Simulation summary

compound & space group & system & functional & remark & result & observed \\
\hline
rhombohedral Mg$_{2}$Pb$_{3}$S$_{5}$ & R$\bar{3}$m, rhombohedral & - & HSE06 hybrid DFT & - & formation energy from the elements -0.91 eV/atom & - \\
orthorhombic B$_{5}$N$_{3}$AsP & Amm2, orthorhombic & - & TPSS & doubtful: it includes the strain energy of another functional's geometry & formation energy from the elements -0.36 eV/atom & - \\
tetragonal TaRh$_{2}$Ga & P4/mmm, tetragonal & - & GGA-PBEsol & - & C$_{13}$ 182.5 GPa; C$_{33}$ 349.7 GPa; C$_{44}$ 128.4 GPa; free-carrier plasma energy averaged over all directions 6.120 eV; intraband plasma energy for polarisation parallel to the basal plane 6.108 eV; c-axis Drude plasma frequency 6.145 eV & - \\
NaTlS & P3m1 & - & DFT-LDA & - & formation energy from the elements -0.70 eV/atom & - \\
CsKRbBiF6 & R3 & - & r2SCAN+D3(BJ)-ATM & - & orientationally averaged electronic relative permittivity ε$_{r}$,∞ 2.242; n$_{avg}$ (long-wavelength limit, mean over directions) 1.497; optical birefringence (extraordinary minus ordinary) -0.015 & - \\
orthorhombic Sr$_{2}$ZnBiAs & Cmc2$_{1}$, orthorhombic & - & PET-OMat-S+D3(BJ) (machine-learned potential) & - & bulk modulus B$_{0}$ 36 GPa & - \\
tetragonal Hf$_{2}$Ti$_{2}$O & P4/mmm, tetragonal & +2% uniaxial strain along [110] & rev-vdW-DF2 & without LO-TO splitting & ω$_{max}$(Γ) 480 cm-1 & - \\
rhombohedral BaSrPBr & R3m, rhombohedral & - & vdW-DF & - & atomic volume 36.5 Å³/atom & - \\
D019 Fe3Ga & P63/mmc & -0.8% biaxial strain in the (10-10) plane & GGA-PBEsol & - & atomic volume 11.4 Å³/atom & unstrained Fe3Ga (Pm-3m): volume = 12.45 Å³/atom (diffraction) \\
HfSi2GeO8 & Immm & - & r2SCAN meta-GGA & without LO-TO splitting & ω$_{max}$(Γ) 938 cm-1 & - \\
scheelite-type LaAsO$_{4}$ & - & - & rMS-RPBEl & - & atomic volume 13.7 Å³/atom & - \\
trigonal NiNbTe & P3m1, trigonal & - & BEEF-vdW & without LO-TO splitting & ω$_{max}$(Γ) 213 cm-1 & - \\